Simulation summary

With AM05, we obtain for a (10-10)-oriented surface of trigonal NiCuSb<sub>2</sub> (#164) (14.0 Å slab) a theoretical bandgap of 0.00 eV.
Calculations on a (11-20)-oriented surface of rhombohedral InGa<sub>2</sub>Al<sub>2</sub>As<sub>5</sub> (#160) (6.1 Å slab) with DFT (PBEsol) yield a theoretical bandgap of 0.24 eV.
Calculations on rhombohedral Li<sub>2</sub>TaNbO<sub>6</sub> (#146) with HSE06 hybrid DFT yield a theoretical bandgap of 5.65 eV.
With DFT (PBEsol), we obtain for a (111) thin film of MgAg<sub>3</sub> (film thickness ~7 Å) a theoretical bandgap of 0.00 eV.
Calculations on a two-dimensional (2D) nanosheet of β-InSe (3-layer) with PBE+D3(BJ) yield a theoretical bandgap of 0.83 eV. In experiments on bulk InSe (P63/mmc), the band gap is 1.34 eV (single crystal, 17 K, optical absorption edge).
Calculations on tetragonal Sr<sub>4</sub>Zr<sub>2</sub>SnPbO<sub>12</sub> (#83) with DFT (PBEsol) yield a theoretical bandgap of 1.72 eV.
Calculations on a two-dimensional (2D) nanosheet of CdMnCl<sub>4</sub> with HSE06 hybrid DFT yield a theoretical bandgap of 4.43 eV.
With HSE06 hybrid DFT, we obtain for monoclinic SeS<sub>2</sub> (#5) a theoretical bandgap of 2.25 eV.
Calculations on a two-dimensional (2D) nanosheet of In<sub>5</sub>GaTe<sub>3</sub>Se<sub>3</sub> with HSE06@PBE yield a theoretical bandgap of 2.06 eV.
With DFT-LDA, we obtain for a two-dimensional (2D) nanosheet of monoclinic SnPtS<sub>2</sub>Se<sub>2</sub> (#10) (1-layer) a theoretical bandgap of 1.09 eV.
Calculations on a sheet of PbSn3O4 (P4mm) (3 layers) with HSE06@PBE yield a theoretical bandgap of 1.09 eV.
With r2SCAN meta-GGA, we obtain for tetragonal AlPS<sub>4</sub> (#82) a theoretical bandgap of 2.56 eV.